Compound, Symmetry, System, Functional, Remark, Result, observed
Au1 Ca2 Cl1 O2, "R-3m, rhombohedral", +2% isotropic strain within the (0001) plane, HSE06, -, average volume per atom 20 Å^3/atom, -
ordered W0.5Mo0.5Se0.75Te1.25, "Cm, monoclinic", under an applied pressure of 4 GPa, GW (G₀W₀@r2SCAN), -, "theoretical direct gap Eg,dir 1.282 eV", -
Ga2 Ir2 Mg1, "P4/mbm, tetragonal", under an applied pressure of 1.5 GPa, HSE12s, -, electronic density of states near the Fermi level (within about 0.2 eV) 0.201 states/eV per atom, -
Br5 Cs2 O1 Ta1, "I4mm, tetragonal", with the lattice vectors of Cs2TaOCl5, LDA, -, harmonic average of the effective mass of holes over crystal directions 0.684 mₑ, -
B2 O9 S2, "C2, monoclinic", under an applied pressure of 3 GPa, HSE06+D3, -, maximum distance from S to its first-shell neighbors 1.500 angstrom; relative volume change -7.641 %, -
L10 CoPt, -, parallel (FM) spin order, SOGGA, -, electronic density of states near the Fermi level (within about 0.4 eV) 1.172 states/eV per atom; electron spin polarization in an energy window around EF -52.02 %; maximum site-projected spin moment 1.812 μB, "CoPt (P4/mmm): ordered moment = 1.7 μB (for Co, on a powder)"
Co1 Mn1 Zn2, "P4/mmm, tetragonal", -, rVV10, -, net magnetic moment μ 1.1 μ_B/atom, -
Au2 Mn1 Sn1, "Fm-3m, cubic", under uniaxial strain of -1.5% in the [111] direction, PBEsol, -, unit-cell edge length a 6.587 angstrom; theoretical density 13.20 g/cm^3; ⟨dNN⟩ 2.807 angstrom; minimum distance from Mn to its nearest neighbors 2.801 angstrom; maximum distance from Mn to its first-shell neighbors 2.869 angstrom; average strain perpendicular to the loading direction 0.546 %, -
Mo1 Rh1 Ti2, "Fm-3m, cubic", -, LAK, doubtful: it includes the strain energy of another functional's geometry, ΔHf -0.5 eV atom⁻¹, -
Si3H10Cl2N2O4, P-1, -, LDA, doubtful: it includes the strain energy of another functional's geometry, ΔHf -0.4 eV atom⁻¹, -
Cu3AsTe4, Pmn21, -, PBEsol, -, theoretical density 6.232 g/cm^3; ⟨dNN⟩ 2.533 angstrom; unit-cell edge length a 8.367 angstrom; b-axis lattice constant 7.161 angstrom; cell length c 6.902 angstrom; avg. NN distance at the Te site (4 neighbors) 2.564 angstrom, -
MnCu2Pt2Pd4, Imm2, -, PBEsol, -, net magnetic moment μ 0.5 μ_B/atom, -